First-principles data

Compound; Space group; Case; Functional; Remark; Result; experiment
CuMo2Ti3; No. 123; -; PET-OMat-S (machine-learned potential); without LO-TO splitting; ω_max(Γ) 282 1/cm; -
CdScPS; R3m; on the lattice of CdInPS; GGA-PBEsol; -; "stiffness matrix element C33 94.61 GPa; stiffness matrix element C44 9.22 GPa; polycrystalline Poisson's ratio ν (Hill average) 0.408; longitudinal sound velocity vl (polycrystalline) 4.620 km s⁻¹; polycrystalline shear wave velocity 1.823 km s⁻¹; Debye temperature from elastic constants 209.9 K"; -
ScIn3C3; P63/mmc; -; evGW0@r2SCAN; -; calculated band-gap energy 1.01 eV; -
BiSn3InAg3; No. 25; at p = 4.5 GPa; HSE06 hybrid DFT; -; D(E) averaged from about 0.2 eV below to about 0.2 eV above EF 0.261 states/eV per atom; -
C12H4I4Se2S4; No. 2; -; rVV10; -; compression modulus 18 GPa; -
CrCa2I6; No. 162; at p = 1 GPa; r2SCAN+rVV10; -; cell volume per atom 35.8 A^3/atom; -
Cu3AgCo3; No. 107; -; PET-OMat-S (machine-learned potential); -; compression modulus 148 GPa; -
CrBaLi2O4; No. 121; -; GGA-PBEsol; -; Debye temperature from elastic constants 375.2 K; -
CrZrSi4C6; No. 25; -; GGA-PBEsol; -; net magnetic moment μ 0.05 μ_B/atom; -
LaNiRhSn2; P4/nmm; -; TM; -; cell volume per atom 20.4 A^3/atom; -
Ta2Si; I4/mmm; -; SOGGA; -; "D(E) averaged from about 0.2 eV below to about 0.2 eV above EF 0.528 states/eV per atom; average Fermi velocity 5.260 10⁵ m/s; Voigt–Reuss–Hill shear modulus 101.9 GPa; isotropic Young's modulus in the Voigt–Reuss–Hill (VRH) scheme 263.8 GPa; stiffness matrix element C11 318.8 GPa; stiffness matrix element C12 166.8 GPa"; -
AsSb; No. 11; -; r2SCAN+rVV10; -; cell volume per atom 29.8 A^3/atom; AsSb (R-3m): volume = 25.35 Å³/atom (diffraction)
O; R-3m; at 1.5 GPa; rev-vdW-DF2; doubtful; hole eff. mass (directional harmonic avg.) 3.381 m_e; -
BiSb3S3Te3; No. 44; at p = 2 GPa; r2SCAN meta-GGA; -; cell volume per atom 27.0 A^3/atom; -
ZrScP2; No. 123; -; PET-OMAD-S (machine-learned potential); -; formation energy from the elements -1.53 eV/atom; -
ZrSnPt3Se10; P3m1; +0.8% biaxial strain in the (0001) plane; vdW-DF3-opt1; -; D(E) averaged from about 0.4 eV below to about 0.4 eV above EF 0.212 states/eV per atom; -
CrTi2N; No. 194; -; RPA@PBEsol; doubtful: it includes the strain energy of another functional's geometry; formation energy from the elements -0.78 eV/atom; -
Pt7Mo6; No. 166; -; GGA-PBEsol; -; "density ρ 15.96 g/cm³; average nearest-neighbour interatomic distance 2.596 angstrom; a-axis lattice constant 5.105 angstrom; cell length c 26.84 angstrom; first-shell ⟨d⟩ at the Mo site 2.973 angstrom"; -
AgSnBi; P-43m; -; DFT-LDA; -; D(E) averaged from about 0.4 eV below to about 0.4 eV above EF 0.526 states/eV per atom; -
CuAg2Co2; No. 107; -; r2SCAN meta-GGA; doubtful: it relaxed to a cell whose proportions differ from the given one's by over 8%; "D(E) averaged from about 0.2 eV below to about 0.2 eV above EF 0.457 states/eV per atom; spin polarization ratio near the Fermi energy -43.52 %; maximum atom-resolved spin moment 2.004 Bohr magnetons"; -
CrPbF6; No. 148; -; PET-OMat-S (machine-learned potential); -; softest optical mode frequency at q = 0 (negative if unstable) 71.80 1/cm; -
CaPb2O5; C2/c; -; AK13; -; calculated lowest direct bandgap 1.183 eV; -
NbPt2Al3; P4/mmm; -; r2SCAN meta-GGA; -; "stiffness matrix element C33 225.2 GPa; stiffness matrix element C44 95.29 GPa; polycrystalline Poisson's ratio ν (Hill average) 0.359; longitudinal sound velocity vl (polycrystalline) 5.020 km s⁻¹; polycrystalline shear wave velocity 2.357 km s⁻¹; Debye temperature from elastic constants 319.4 K"; -
Ca2SbH; No. 129; -; LMBJ; -; hole eff. mass (directional harmonic avg.) 0.607 m_e; -